Simulation summary

Calculations on indium gallium antimonide (InGaSb2) in P3m1, trigonal (-1.5% uniaxial strain along [0001]) with DFT-PBEsol yield a calculated bandgap energy of 0.00 eV. In experiments on unstrained Ga0.5In0.5Sb (alloy, F-43m), the band gap is 0.43 eV. With PBE+SOC, we obtain for Ga3N2Sb in P3m1, trigonal a calculated bandgap energy of 0.00 eV. With GW (G₀W₀@PBE), we obtain for rock-salt CaO (at 3 GPa) a calculated bandgap energy of 5.94 eV. Experimentally, CaO (rocksalt, Fm-3m) at ambient pressure has a band gap of 6.9 eV. Calculations on Al2Na2SiAs in P4mm, tetragonal with DFT-PBE yield a calculated bandgap energy of 0.00 eV. With GLLB-SC, we obtain for LiBaGaP2 in I-4m2 (-2% uniaxial strain along [001]) a calculated bandgap energy of 1.06 eV. With DFT-PBE, we obtain for barium magnesium fluoride (BaMgF4) in R-3m, rhombohedral a calculated bandgap energy of 5.15 eV. As measured, BaMgF4 (Cmc21) has an optical gap of 9.5 eV (absorption onset from transmission and excitation spectra). With DFT-PBE, we obtain for Ga2AsBi in P-4m2 (-0.75% biaxial strain in the (110) plane) a calculated bandgap energy of 0.00 eV. Calculations on Cd4SSeTe2 in Pm, monoclinic with HSE06@PBE yield a calculated bandgap energy of 0.86 eV. Calculations on indium aluminum arsenide (In4AlAs5) in R3m, rhombohedral with vdW-DF-C09 yield a calculated bandgap energy of 0.00 eV. With PBE+D3(BJ), we obtain for copper iodide (CuI) in P3m1, trigonal (+1% biaxial strain in the (0001) plane) a calculated bandgap energy of 1.60 eV. Experimentally, unstrained CuI (F-43m) has a band gap of 2.95 eV. Calculations on tetragonal TiPbO3 (+2.4% biaxial strain in the (100) plane, other dimensions held) with DFT-PBE yield a calculated bandgap energy of 2.00 eV. Calculations on zinc-blende CdTe (+2.4% biaxial strain in the (001) plane) with B3LYP yield a calculated bandgap energy of 1.36 eV. In the lab, unstrained CdTe (cubic, F-43m) shows a band gap of 1.45 eV. With DFT-PBE, we obtain for lead zirconium tin oxide (Pb3Zr2SnO9) in Amm2, orthorhombic a calculated bandgap energy of 2.77 eV. With HSE06@PBE, we obtain for lead aluminum hafnium oxide (PbAl2HfO6) in Imm2, orthorhombic (-3% biaxial strain in the (010) plane) a calculated bandgap energy of 4.45 eV. Calculations on cadmium mercury selenide (CdHgSe2) in P-4m2, tetragonal (at 3 GPa) with DFT-PBEsol yield a calculated bandgap energy of 0.00 eV. With HSE03, we obtain for Ni2SeS in P-6m2 a calculated bandgap energy of 0.00 eV.